First-principles data

| formula | space group | system | method | remark | formation energy per atom [eV/atom] | observed |
|---|---|---|---|---|---|---|
| BaSrFeRuO₆ | #166 | 2 + 2 superlattice | PBEsol | - | -1.99 | - |
| tetragonal YNbO₄ | - | - | LDA | doubtful: it includes the strain energy of another functional's geometry | -3.63 | - |
| W2RhAg | P4/mmm | - | rVV10 | doubtful: it includes the strain energy of another functional's geometry | 0.41 | - |
| Sc₆Ru₄FeCo | #51 | 2 + 2 superlattice | r²SCAN | doubtful | -0.45 | - |
| ordered Hf₂In₀.₅Ga₀.₅ | #12 | - | BEEF-vdW | doubtful: it includes the strain energy of another functional's geometry | -0.19 | - |
| Gd₄BiSbO₄ | #59 | 2 + 2 superlattice | MACE-MPA-0 (machine-learned potential) | - | -2.76 | - |
| BaC₂ | #12 | - | RPA@r²SCAN | - | -0.18 | BaC2 (I4/mmm): formation enthalpy = -18 kcal/mol (298 K) |
| Sr₃Ca₃SeTeS₄ | #1 | 1 + 1 superlattice | PET-OMat-S (machine-learned potential) | - | -2.02 | - |
| LuScH₂Br₄ | #187 | 1 + 1 superlattice | rev-vdW-DF2 | - | -1.61 | - |
| epsilon-Ag3Sn | Pmmn | - | AM05 | doubtful: it includes the strain energy of another functional's geometry | -0.05 | formation enthalpy = -18.76 kJ/mol (298.15 K, solid-state EMF at 327-427 K) |
| IrPtAl2 | R-3m | 2 + 2 superlattice | PET-MAD-S 1.6 (machine-learned potential) | - | -1.00 | - |
| ZrVCN | #51 | - | TPSS | doubtful: it includes the strain energy of another functional's geometry | -0.95 | - |